Simulation summary

## monoclinic Ag2 Mo3 O16 W3 (space group C2)
SevenNet-l3i5 (machine-learned potential) results
remark: without LO-TO splitting
top zone-centre optical mode: 798 cm-1

## KB3S5 (space group P1), +2.4% uniaxial strain along [010]
r2SCAN results
remark: without LO-TO splitting
top zone-centre optical mode: 962 cm-1

## cubic Cd1 F6 In2 Mn1 (space group Fm-3m)
HSE06 results
remark: not the ground state; without LO-TO splitting
top zone-centre optical mode: 470 cm-1

## orthorhombic bismuth phosphate (space group Cmcm)
r2SCAN+D3(BJ) results
remark: without LO-TO splitting
top zone-centre optical mode: 1057 cm-1
experiment: BiPO4 (P21/c): highest zone-centre phonon 1076 cm⁻¹ (FTIR of powder)

## monoclinic Al1 As3 B1 In1 (space group Cm)
PBEsol results
remark: without LO-TO splitting
top zone-centre optical mode: 599 cm-1

## monoclinic Ge1 Hf1 N4 Pb2 (space group Cm)
r2SCAN results
remark: without LO-TO splitting
top zone-centre optical mode: 808 cm-1

## triclinic O7 Sb4 (space group P-1)
PBEsol results
remark: without LO-TO splitting
top zone-centre optical mode: 736 cm-1

## cubic Ba2 Mg1 Sr1 (space group F-43m)
MACE-MPA-0 (machine-learned potential) results
remark: without LO-TO splitting
top zone-centre optical mode: 85 cm-1

## rhombohedral Ge2 Sn3 (space group R3m)
PBEsol results
remark: without LO-TO splitting
top zone-centre optical mode: 221 cm-1

## monoclinic Al1 As2 Ga1 In2 Sb2 (space group Pm), +3% biaxial strain in the (001) plane, other dimensions held
PBEsol results
remark: without LO-TO splitting
top zone-centre optical mode: 302 cm-1

## HfNbMoN3 (space group P312)
PET-OMat-S (machine-learned potential) results
remark: without LO-TO splitting
top zone-centre optical mode: 545 cm-1

## CdZn3Se4 (space group R3m), at 3 GPa
r2SCAN results
remark: without LO-TO splitting
top zone-centre optical mode: 250 cm-1